Simulation summary

formula & symmetry & system & method & result & experiment \\
\hline
pseudobrookite Sc$_2$TiO$_5$ & - & temperature: 300 & Boltzmann equation in the hybrid HSE06 & average lattice thermal conductivity at 300 K from the Boltzmann transport equation (HSE06) 9.24 W m-1 K-1; HSE06-BTE phonon thermal conductivity at 300 K, minimised over all directions 8.51 W m-1 K-1; κ$_L$,max/κ$_L$,min at 300 K (HSE06, BTE) 1.13; mean phonon Γ/ω (HSE06, 300 K) 2.5 %; HSE06 coherence fraction κ$_C$/(κ$_P$ + κ$_C$) at 300 K 7.56 % & - \\
FeAu$_4$ & I4/m, No. 87 & - & r²SCAN & net magnetization 0.00 μB/atom & FeAu4 (alloy, Fm-3m): saturation moment per atom 0.52 μB (saturation magnetisation at 5 K) \\
FeSi-type osmium monosilicide & P2$_1$3, No. 198 & - & r²SCAN & κ$_L$ along a at 300 K (BTE, r2SCAN) 18.01 W m-1 K-1; lattice thermal cond. κ$_{latt}$ ∥ b (T = 300 K, r2SCAN, Boltzmann eq.) 18.01 W m-1 K-1; c-axis lattice thermal conductivity at 300 K from the Boltzmann transport equation with r2SCAN 18.01 W m-1 K-1; Λ$_{50}$ at 300 K (phonon BTE, r2SCAN) 54.0 nm; κ$_L$ (avg., isotopically pure, 300 K, r2SCAN-BTE) 18.33 W m-1 K-1; four-phonon scattering fraction for heat-carrying modes at 300 K from the Boltzmann transport equation with r2SCAN 4.7 % & - \\
Cu$_2$HgSiTeS$_3$ & Cm, No. 8 & - & phonons at Γ and the response to a field (r2SCAN) & total (electronic + ionic) dielectric constant passed to AMSET 15.6; effective POP energy 15 meV & - \\
Sc$_2$IrO$_6$ & P4$_2$/mnm, No. 136 & - & Boltzmann equation in r2SCAN & off-diagonal share of κ$_{lat}$ at 300 K with the r2SCAN meta-GGA 2.52 %; r2SCAN average phonon linewidth-to-frequency ratio at 300 K 1.6 % & - \\
ZnTe & F-43m & - & HSE06 with spin-orbit coupling where it matters, over all directions & electron band mass 0.12 m_0 & electron mass 0.122 m_e (cubic) \\
Y2In2Se5 & P-3m1 & - & r2SCAN+rVV10 & smallest principal value of ħω_p 0.22 eV; ratio of the second-largest to the largest principal plasma energy 1; solar absorptance α$_s$ (flat surface) 68 %; visible light transmittance of a film 10 nm thick 54 %; plasmonic figure of merit −ε′/ε″ at 1550 nm 0.34; optical reflectivity at a wavelength of 1550 nm 59 % & - \\
Ca3Al2O6 & P1 & - & r²SCAN & formation energy from the elements -3.18 eV/atom & Ca3Al2O6 (Pa-3): formation enthalpy -861 kcal/mol (298 K) \\
MgZnS2 & P-4m2 & - & r²SCAN & κ$_L$ along a at 300 K (BTE, r2SCAN) 18.90 W m-1 K-1; lattice thermal cond. κ$_{latt}$ ∥ b (T = 300 K, r2SCAN, Boltzmann eq.) 18.90 W m-1 K-1; c-axis lattice thermal conductivity at 300 K from the Boltzmann transport equation with r2SCAN 15.03 W m-1 K-1; Λ$_{50}$ at 300 K (phonon BTE, r2SCAN) 96.3 nm; κ$_L$ (avg., isotopically pure, 300 K, r2SCAN-BTE) 18.55 W m-1 K-1; r2SCAN four-phonon scattering fraction for heat-carrying modes at 300 K 9.7 % & - \\
chalcopyrite CdSnAs2 & I-42d & - & r2SCAN+rVV10 & ρ$_{calc}$ 5.65 g cm⁻³; E$_{compound}$ − E$_{competing}$ phases -52 meV/atom; E$_{coh}$ 2.90 eV/atom & density 5.72 g/cm³ (chalcopyrite) \\
Ca$_2$Al$_3$Ge & Cm, No. 8 & - & r2SCAN+rVV10 & formation energy from the elements -0.39 eV/atom & - \\
CaVOS2 & C2/m & - & r2SCAN+rVV10 & cell volume per atom 16.0 Å³ per atom & - \\